Calculated properties

[HSE12s] triclinic Sc5SeS5 (P-1, no. 2), (010) face, 5.5 Å thick film: density of states N(E) averaged over approximately EF ± 0.2 eV = 0.345 states/eV per atom
[r²SCAN] orthorhombic SnAgScS4 (Imma, no. 74), neutral Ag-on-Sn antisite defect, 28 atoms per supercell: average outward displacement of the defect's nearest neighbors = -0.004 Å, maximum host-atom displacement = 0.062 Å
[r²SCAN] Sr4MoO6 (R-3c), In substituting for Sr (6-fold site), 1 in 16: density of states N(E) averaged over approximately EF ± 0.4 eV = 0.256 states/eV per atom, spin polarization P close to the Fermi level = 99.95 %, net magnetic moment of the simulation cell (spin only) = 9 μB, max. atomic spin moment ms = 1.542 μB
[optPBE-vdW] hexagonal GaAlFe6Si4 (P6/mmm, no. 191): net magnetic moment μ = 0.67 μB/atom
[PBEsol] tetragonal RuMnYC2 (I-4m2, no. 119), Ru-site Fe, 1 out of 5 (remark: doubtful): net magnetic moment of the simulation cell (spin only) = 2.822 μB
[HSE06] triclinic AuSbS2 (P-1, no. 2), (100) face, 10.7 Å thick film: IP = 6.18 eV
[PBEsol] trigonal BiSnCuCo (P3m1, no. 156) (remark: without LO-TO splitting): top zone-centre optical mode = 231 cm^-1
[r²SCAN] monoclinic CoCu2GeO5 (C2/m, no. 12) (remark: doubtful): density of states N(E) averaged over approximately EF ± 0.4 eV = 0.365 states/eV per atom, spin polarization P close to the Fermi level = -34.14 %
[HSE06] monoclinic CdZn2BeSeTe3 (Cm, no. 8): mean separation ⟨d⟩ between zinc and its 4 closest neighbors = 2.620 Å, mean separation ⟨d⟩ between cadmium and its 4 closest neighbors = 2.740 Å
[HSE06] chalcopyrite GaAlAs2 (I-42d), neutral Ga-on-Al antisite, 40-atom cell: calculated maximum gap around the Fermi energy = 1.989 eV, calculated energy gap between occupied and unoccupied states = 1.989 eV
[PBEsol] rhombohedral Au6SrSi (R-3m, no. 166), (10-10) face, 7.7 Å thick film: density of states N(E) averaged over approximately EF ± 0.2 eV = 0.321 states/eV per atom
[HSE06+D3] monoclinic SO3 (sulphur trioxide) (P2_1/c, no. 14), S-site Sb, 12.5% Sb-doped: calculated energy gap between occupied and unoccupied states = 2.372 eV, net magnetic moment of the simulation cell (spin only) = 1 μB, max. atomic spin moment ms = 0.774 μB
[r2SCAN+rVV10] rhombohedral Al3Cu2Ni2 (R3m, no. 160), (11-20) face, 4.0 Å thick film (remark: doubtful: it includes the strain energy of another functional's geometry): surface energy σ = 1.81 J/m2
[MACE-MPA-0 (machine-learned potential)] NiAgAl2 (P4/mmm), (110) surface, 8.2 Å film: surface energy σ = 1.12 J/m2
[PBEsol] trigonal Al8Ca3Ba (P3m1, no. 156): density of states N(E) averaged over approximately EF ± 0.4 eV = 0.503 states/eV per atom
[HSE12s] CrGa4 (Im-3m): density of states N(E) averaged over approximately EF ± 0.4 eV = 0.146 states/eV per atom
[HSE12s] orthorhombic NiNbTa (Fmmm, no. 69): density of states N(E) averaged over approximately EF ± 0.2 eV = 0.854 states/eV per atom
[HSE06] LiNbO3-type lithium tantalate: calculated maximum gap around the Fermi energy = 5.423 eV, calculated energy gap between occupied and unoccupied states = 5.423 eV [experiment: optical gap = 4.7 eV (near-stoichiometric ferroelectric LiTaO3, UV-visible-NIR absorption)]
[PBEsol] trigonal SnAuPdSb (P3m1, no. 156) (remark: without LO-TO splitting): top zone-centre optical mode = 188 cm^-1
[PBEsol] monoclinic CrCuSrS3 (P2_1/m, no. 11), neutral interstitial Cu, 24-atom supercell, elemental reference states: ΔEf = 1.49 eV
[MACE-MPA-0 (machine-learned potential)] orthorhombic Al2In3B3P8 (P222, no. 16): polycrystalline transverse sound velocity = 3.049 km/s, ΘD (elastic) = 381.4 K
[MS0] HfPdAgIn (F-43m), Zn substituting for In, 1 in 8: density of states N(E) averaged over approximately EF ± 0.4 eV = 0.410 states/eV per atom
[vdW-DF-cx] tetragonal Cu4Ni3Co (P4mm, no. 99), Cu-site Cd (site 2 of 3), 1 out of 16: density of states N(E) averaged over approximately EF ± 0.4 eV = 0.892 states/eV per atom, spin polarization P close to the Fermi level = -54.87 %, net magnetic moment of the simulation cell (spin only) = 12.44 μB, max. atomic spin moment ms = 1.590 μB
[HSE06] orthorhombic Ge2Si2C (Imm2, no. 44), (100) face, 7.1 Å thick film (remark: doubtful: the cells may differ in a second way, such as a distortion that only some of them made, so their differences needn't come from the stated change): density of states N(E) averaged over approximately EF ± 0.2 eV = 0.192 states/eV per atom
[WC] alpha-cristobalite beryllium fluoride, (001) face, 5.0 Å thick film: IP = 8.52 eV
[PBEsol+DMFT] hexagonal MoTa2N3 (P-6m2, no. 187), N-site P (next to 6 Ta), 1 out of 12: largest screened d-shell local moment in the paramagnetic phase = 0.124 μB, maximum short-time (τ = 0) d-shell moment = 1.686 μB
[r²SCAN] chalcopyrite silver aluminium selenide, Ag-site Ru, 1 out of 10: energy of substitution = 2.31 eV
[r²SCAN] cubic FeNaFr2Cl6 (Fm-3m, no. 225), (110) face, 7.3 Å thick film: IP = 6.70 eV
[HSEsol] Mo3Ti4, slab model of the (10-11) surface, approximately 11 Å thick, {433} in cubic notation, with hafnium replacing the outermost titanium: calculated energy band gap = 0.00 eV
[r2SCAN+rVV10] trigonal CrKS2O8 (P-3, no. 147), O-site F (4-fold site), 1 out of 24: net magnetic moment of the simulation cell (spin only) = 10 μB, max. atomic spin moment ms = 2.825 μB
[r²SCAN] rhombohedral InPd4Sc2Y (R-3m, no. 166): lattice parameter a = 4.714 Å, unit cell dimension c = 23.15 Å, mass per unit volume = 8.043 g cm⁻³, mean NN distance = 2.814 Å, closest atom–atom distance = 2.785 Å
[HSE06] CaPdCuGa (R3m), neutral Pd vacancy, 32-atom cell: density of states N(E) averaged over approximately EF ± 0.4 eV = 0.375 states/eV per atom